Computed values

1. PtCoO2 delafossite, +1.2% (0001) biaxial strain: r²SCAN unit-cell edge length a 2.857 angstrom, lattice parameter c 17.69 angstrom, volumetric mass density 11.39 g/cc, average nearest-neighbour interatomic distance 1.928 angstrom, shortest Co–neighbor distance in the first coordination shell 1.905 angstrom, maximum first-shell bond length around cobalt 1.905 angstrom [experiment: unstrained PtCoO2 (delafossite, R-3m): a = 2.823, c = 17.808 Å (hexagonal setting, powder XRD)]
2. Al3P2As (space group I-4m2): PBEsol unit-cell edge length a 3.920 angstrom, lattice parameter c 16.60 angstrom, volumetric mass density 2.836 g/cc, average nearest-neighbour interatomic distance 2.389 angstrom
3. Rb2Ca2AsSb (space group P4mm): r²SCAN unit-cell edge length a 5.262 angstrom, lattice parameter c 8.249 angstrom, volumetric mass density 3.255 g/cc, average nearest-neighbour interatomic distance 3.231 angstrom, average distance between Rb and its 14 nearest neighbours 4.113 angstrom
4. NaBrF2 (space group P63/mmc): r²SCAN unit-cell edge length a 3.765 angstrom, lattice parameter c 11.78 angstrom, volumetric mass density 3.235 g/cc, average nearest-neighbour interatomic distance 2.088 angstrom, shortest Br–neighbor distance in the first coordination shell 1.992 angstrom, maximum first-shell bond length around bromine 1.992 angstrom
5. rocksalt gallium nitride (space group Fm-3m): r²SCAN unit-cell edge length a 4.217 angstrom, volumetric mass density 7.416 g/cc, average nearest-neighbour interatomic distance 2.108 angstrom [experiment: GaN (wurtzite, P63mc): density = 6.15 g/cm³]
6. Hf3TaC4 (space group Pmmm): r²SCAN unit-cell edge length a 3.242 angstrom, b 4.582 angstrom, lattice parameter c 6.493 angstrom, volumetric mass density 13.16 g/cc, average nearest-neighbour interatomic distance 2.279 angstrom
7. Zr2P2O (space group C2/m): r²SCAN unit-cell edge length a 11.56 angstrom, b 5.235 angstrom, lattice parameter c 7.109 angstrom, volumetric mass density 4.571 g/cc, average nearest-neighbour interatomic distance 2.280 angstrom, β (conventional cell) 118.4 °
8. indium monosulfide (space group R-3m): HSE06+D3 unit-cell edge length a 3.873 angstrom, lattice parameter c 25.02 angstrom, volumetric mass density 4.502 g/cc, average nearest-neighbour interatomic distance 2.516 angstrom, shortest S–neighbor distance in the first coordination shell 2.516 angstrom, maximum first-shell bond length around sulfur 2.516 angstrom [experiment: InS (Pnnm): density = 5.18 g/cm³]
9. Ti2TaMo3 (space group Cmmm), +1% axial strain in the [100] direction: r²SCAN unit-cell edge length a 4.572 angstrom, b 13.25 angstrom, lattice parameter c 3.181 angstrom, volumetric mass density 9.728 g/cc, average nearest-neighbour interatomic distance 2.704 angstrom, shortest Ta–neighbor distance in the first coordination shell 2.745 angstrom
10. TiSi2-type titanium digermanide: r²SCAN unit-cell edge length a 5.045 angstrom, b 8.626 angstrom, lattice parameter c 8.732 angstrom, volumetric mass density 6.752 g/cc, average nearest-neighbour interatomic distance 2.616 angstrom [experiment: a = 8.611, b = 5.031, c = 8.789 Å (powder XRD, on the paper's own axes), density = 6.69 g/cm³ (TiSi2 type, X-ray)]
11. PbVAsO6 (space group P312): r²SCAN unit-cell edge length a 4.968 angstrom, lattice parameter c 5.365 angstrom, volumetric mass density 6.212 g/cc, average nearest-neighbour interatomic distance 1.917 angstrom
12. HfCuSn (space group P63mc): r²SCAN unit-cell edge length a 4.446 angstrom, lattice parameter c 6.433 angstrom, volumetric mass density 10.88 g/cc, average nearest-neighbour interatomic distance 2.681 angstrom, shortest Sn–neighbor distance in the first coordination shell 2.608 angstrom, maximum first-shell bond length around tin 3.048 angstrom [experiment: a = 4.437, c = 6.387 Å (polycrystal, powder X-ray diffraction)]
13. MgZnO2 (space group P-4m2), -2% (001) biaxial strain: r²SCAN unit-cell edge length a 3.165 angstrom, lattice parameter c 9.331 angstrom, volumetric mass density 4.322 g/cc, average nearest-neighbour interatomic distance 1.961 angstrom, shortest O–neighbor distance in the first coordination shell 1.953 angstrom, maximum first-shell bond length around oxygen 1.976 angstrom
14. Sr5MgO6 (space group C2/m): r²SCAN unit-cell edge length a 6.165 angstrom, b 10.70 angstrom, lattice parameter c 6.138 angstrom, volumetric mass density 4.860 g/cc, average nearest-neighbour interatomic distance 2.420 angstrom, β (conventional cell) 109.5 °
15. NbPd2Al (space group P4/mmm): r²SCAN unit-cell edge length a 2.873 angstrom, lattice parameter c 7.314 angstrom, volumetric mass density 9.155 g/cc, average nearest-neighbour interatomic distance 2.657 angstrom, average distance between Nb and its 12 nearest neighbours 2.885 angstrom
16. HfZr2Ag (space group Cmmm): r²SCAN unit-cell edge length a 4.505 angstrom, b 4.507 angstrom, lattice parameter c 8.433 angstrom, volumetric mass density 9.094 g/cc, average nearest-neighbour interatomic distance 3.061 angstrom, average distance between Hf and its 12 nearest neighbours 3.152 angstrom
17. CdHgZn3Se5 (space group Imm2): r²SCAN unit-cell edge length a 4.121 angstrom, b 4.121 angstrom, lattice parameter c 29.61 angstrom, volumetric mass density 5.969 g/cc, average nearest-neighbour interatomic distance 2.503 angstrom
18. Hf3TiRh2 (space group P4mm), -1.5% (001) biaxial strain: r²SCAN unit-cell edge length a 3.149 angstrom, lattice parameter c 10.62 angstrom, volumetric mass density 12.44 g/cc, average nearest-neighbour interatomic distance 2.769 angstrom, shortest Ti–neighbor distance in the first coordination shell 2.697 angstrom, maximum first-shell bond length around titanium 3.564 angstrom
19. Pt2Ni2GeSi (space group P4mm): r²SCAN unit-cell edge length a 3.593 angstrom, lattice parameter c 6.094 angstrom, volumetric mass density 12.84 g/cc, average nearest-neighbour interatomic distance 2.344 angstrom
20. Ge2STe3 (space group Cm), +0.8% (001) biaxial strain: r2SCAN+D3(BJ) (remark: doubtful: a label or description may not fit the structure that was computed) unit-cell edge length a 11.64 angstrom, lattice parameter c 6.662 angstrom, volumetric mass density 4.528 g/cc, average nearest-neighbour interatomic distance 2.426 angstrom, shortest Ge–neighbor distance in the first coordination shell 2.259 angstrom, maximum first-shell bond length around germanium 2.259 angstrom
21. Cs2WO2S2 (space group C2/c), -2.25% (001) biaxial strain: r²SCAN unit-cell edge length a 11.75 angstrom, b 7.568 angstrom, volumetric mass density 4.557 g/cc, average nearest-neighbour interatomic distance 2.260 angstrom, shortest W–neighbor distance in the first coordination shell 1.758 angstrom, maximum first-shell bond length around tungsten 1.758 angstrom
22. Sr2IrPtN2 (space group Pmmm): r²SCAN unit-cell edge length a 3.754 angstrom, b 3.824 angstrom, lattice parameter c 7.798 angstrom, volumetric mass density 8.761 g/cc, average nearest-neighbour interatomic distance 2.169 angstrom
23. YNi3Cu2 (space group P6/mmm): r²SCAN unit-cell edge length a 4.908 angstrom, lattice parameter c 3.925 angstrom, volumetric mass density 7.952 g/cc, average nearest-neighbour interatomic distance 2.489 angstrom
24. gallium oxide (space group Pbcn): HSE06 unit-cell edge length a 7.349 angstrom, b 4.991 angstrom, lattice parameter c 5.105 angstrom, volumetric mass density 6.649 g/cc, average nearest-neighbour interatomic distance 1.934 angstrom, shortest Ga–neighbor distance in the first coordination shell 1.929 angstrom [experiment: Ga2O3 (α, R-3c): density = 6.48 g/cm³ (293 K)]
25. mercury telluride (space group P42/mnm), +1.5% (001) biaxial strain: r²SCAN unit-cell edge length a 8.160 angstrom, lattice parameter c 4.588 angstrom, volumetric mass density 7.136 g/cc, average nearest-neighbour interatomic distance 2.824 angstrom, shortest Te–neighbor distance in the first coordination shell 2.824 angstrom, maximum first-shell bond length around tellurium 2.915 angstrom [experiment: unstrained HgTe (F-43m): density = 8.079 g/cm³ (single crystal, 290 K)]
26. NbPt2 (space group Immm): r²SCAN unit-cell edge length a 2.807 angstrom, b 3.971 angstrom, lattice parameter c 8.518 angstrom, volumetric mass density 16.90 g/cc, average nearest-neighbour interatomic distance 2.802 angstrom, shortest Nb–neighbor distance in the first coordination shell 2.806 angstrom [experiment: a = 2.801, b = 3.951, c = 8.459 Å (diffraction, on the paper's own axes)]
27. Cs3Au2I (space group Immm), -2% axial strain in the [001] direction: HSE06 unit-cell edge length a 5.423 angstrom, b 7.624 angstrom, lattice parameter c 15.78 angstrom, volumetric mass density 4.679 g/cc, average nearest-neighbour interatomic distance 3.739 angstrom, shortest Cs–neighbor distance in the first coordination shell 3.715 angstrom
28. ZrAgGa2 (space group P4/mmm), 1.5 GPa: r²SCAN unit-cell edge length a 4.191 angstrom, lattice parameter c 3.937 angstrom, volumetric mass density 8.132 g/cc, average nearest-neighbour interatomic distance 2.875 angstrom, shortest Ag–neighbor distance in the first coordination shell 2.875 angstrom, maximum first-shell bond length around silver 2.963 angstrom
29. SnGeSeTe (space group Pmc21): rVV10 unit-cell edge length a 4.199 angstrom, b 4.862 angstrom, lattice parameter c 11.64 angstrom, volumetric mass density 5.561 g/cc, average nearest-neighbour interatomic distance 2.759 angstrom
30. Mg5ZnO6 (space group P-3m1), +2.25% biaxial strain in the (0001) plane: r²SCAN unit-cell edge length a 3.044 angstrom, lattice parameter c 14.44 angstrom, volumetric mass density 4.055 g/cc, average nearest-neighbour interatomic distance 2.125 angstrom, shortest Zn–neighbor distance in the first coordination shell 2.154 angstrom, maximum first-shell bond length around zinc 2.154 angstrom
31. Ge2TeS2 (space group Cc): PBEsol unit-cell edge length a 9.060 angstrom, b 14.39 angstrom, lattice parameter c 6.710 angstrom, volumetric mass density 3.384 g/cc, average nearest-neighbour interatomic distance 2.338 angstrom, β (conventional cell) 130.9 °
32. BaGeAs2O8 (space group C2/m), -0.5% biaxial strain in the (001) plane: HSE06 unit-cell edge length a 8.142 angstrom, b 5.290 angstrom, lattice parameter c 7.862 angstrom, volumetric mass density 4.798 g/cc, out-of-plane strain normal to (001) 0.265 %